Formula, Space group, System, experimental value, Theory, Remark, Result
tetragonal Rh3Ru, "P4/mmm, No. 123", -, -, PBEsol, -, "lowest optical-branch frequency at the BZ center (negative for an imaginary mode) 147.0 cm^-1; basal-plane ρ_e-ph at 300 K 6.665 μΩ-cm; ρ_c (phonon-limited, 300 K) 7.537 μΩ-cm; electron-phonon coupling strength λ 0.466; electron mean free path λ (300 K) 6.229 nm"
rhombohedral Al2BiLiO6, "R3, No. 146", -, -, PBEsol, -, electron effective mass 0.36 m_0
rhombohedral CGe3Sn6, "R3m, No. 160", -, -, HSE06, -, average volume per atom 27.4 Å³ per atom
orthorhombic C6MoSi4Ti, "Pmm2, No. 25", -, -, r2SCAN, -, formation energy from the elements -0.14 eV per atom
RuCu3Al4, Cmmm, -, -, PBEsol, -, average volume per atom 12.9 Å³ per atom
hexagonal MoN3NbZr, "P6322, No. 182", -, -, HSE06, -, density of states within about 0.4 eV of the Fermi energy 0.223 states/eV per atom
InS, Pnnm, +0.5% biaxial strain in the (001) plane, unstrained InS (Pnnm): volume 23.29 Å³/atom (diffraction), r2SCAN, -, average volume per atom 25.0 Å³ per atom
trigonal ordered In0.5Ga0.5S0.25Te0.75, "P3m1, No. 156", "(0001) biaxial strain, ε = +3%", -, HSE06+D3(BJ), -, calculated band-gap energy 0.53 eV
CsRb3Mg4Bi4, I4mm, -, -, HSE06, -, calculated band-gap energy 0.88 eV
rhombohedral ordered Mg0.2Hg0.8S, "R3m, No. 160", -, -, LDA, -, formation energy from the elements -0.53 eV per atom
tetragonal AlAu2LaZn, "I-4m2, No. 119", -, -, r2SCAN+SOC, -, average volume per atom 20.8 Å³ per atom
SrCaAu2Ga2, P-3m1, -1.5% uniaxial strain along [1-100], -, r2SCAN, -, average volume per atom 23.1 Å³ per atom
monoclinic O4ScTa, "P21/c, No. 14", -, -, r2SCAN+rVV10, doubtful: it includes the strain energy of another functional's geometry, formation energy from the elements -3.53 eV per atom
rhombohedral BeS3TeZn3, "R3m, No. 160", -, -, HSE12, -, electron effective mass 0.27 m_0
Cd2Ge2P3Sb, C2, -, -, r2SCAN, -, avg. NN distance at the Ge site (4 neighbors) 2.419 angstrom
Ga5P3As2, Cm, -, -, PBEsol, -, average volume per atom 21.1 Å³ per atom